DFT results

According to HSE06 hybrid DFT, cubic Sn₆SiO₈ (F4̄3m) (at 10 GPa) (remark: without LO-TO splitting) has a top optical phonon of 942 cm⁻¹.

At the r2SCAN+D3(BJ)-ATM level, hexagonal BaZnOS (P6₃mc) (remark: without LO-TO splitting) shows a top optical phonon of 612 cm⁻¹.

At the DFT (PBEsol) level, cubic Tl₃VSe₄ (I4̄3m) (+4.5% biaxial strain in the (111) plane) (remark: without LO-TO splitting) shows a top optical phonon of 371 cm⁻¹. When unstrained Tl3VSe4 (I-43m) is measured, the highest zone-centre phonon is 366 cm⁻¹ (at 300 K, by Raman spectroscopy).

According to DFT (PBEsol), tetragonal HfZrGe₂As₂ (P4mm) (remark: without LO-TO splitting) has a top optical phonon of 234 cm⁻¹.

At the DFT (PBEsol) level, orthorhombic GeSn (Pmna) (remark: without LO-TO splitting) shows a top optical phonon of 260 cm⁻¹.

At the DFT (PBEsol) level, monoclinic Pb₆SeTe₅ (C2/m) (remark: without LO-TO splitting) shows a top optical phonon of 112 cm⁻¹.

According to HSE12s, rhombohedral SrIrZn₂ (R3m) (-3% biaxial strain in the (0001) plane) (remark: without LO-TO splitting) has a top optical phonon of 256 cm⁻¹.

According to DFT (PBEsol), tetragonal LiO (P4₂/mnm) (at 12 GPa) (remark: without LO-TO splitting) has a top optical phonon of 892 cm⁻¹. When LiO (P63/mmc) at ambient pressure is measured, the highest zone-centre phonon is 790 cm⁻¹ (powder, Raman).